## NiO₂ (space group I4/m, No. 87), (110) face, film thickness 6.7 Å
GGA-PBEsol results
specific surface energy: 0.81 J m⁻²

## LaScO₃ (space group P3m1, No. 156)
SevenNet-0 (machine-learned potential) results
cell volume per atom: 14.3 Å^3/atom
experiment: LaScO3 (Pnma): volume = 13.31 Å³/atom (diffraction)